Calculated properties

Sn2AlRbTe6 in P1 | r2SCAN+rVV10 | formation energy from the elements: -0.48 eV/atom
Ba3Sb2 in P-3m1 | r2SCAN+rVV10 | formation energy from the elements: -1.28 eV/atom [expt.: Ba3Sb2 (phase not stated): formation enthalpy -733 kJ/mol]
ScNbPd2Sn2 in I-42d | DFT-r2SCAN | cell volume per atom: 20.6 Å3/atom
CsVMoCl6 in P3m1 | r2SCAN+rVV10 | maximum local moment m_max: 2.26 Bohr magnetons | saturation magnetization: 0.00 T
GaInS3 in Cmc21 | DFT-PBE | calculated band-gap energy: 1.83 eV [expt.: GaInS3 (P61): band gap 2.73 eV (imaging spectroscopic ellipsometry)]
Fe3MnGe2 in P-3m1 | r2SCAN+rVV10 | calculated density: 8.31 g/cm^3 | decomposition energy ΔEd (compound minus competing phases): 126 meV per atom | crystal binding energy relative to isolated atoms: 4.40 eV/atom | D(EF): 0.71 per eV per atom
aluminum antimonate in P21/c | DFT-PBE | magnetic moment per atom: 0.00 Bohr magnetons per atom
KAgMnO3 in P21/m | r2SCAN+U | magnetic moment per atom: 0.00 Bohr magnetons per atom
GaTiZr in P63/mmc | DFT-PBE | cell volume per atom: 18.4 Å3/atom
Cu3Au-type PbPt3 | DFT-r2SCAN | shear modulus G: 46.8 GPa | E-modulus: 130 GPa
Th3Y4O12 in P-1 | DFT-r2SCAN | magnetic moment per atom: 0.00 Bohr magnetons per atom
Hg3BaSe4 in I222 | r2SCAN+rVV10 | cell volume per atom: 29.3 Å3/atom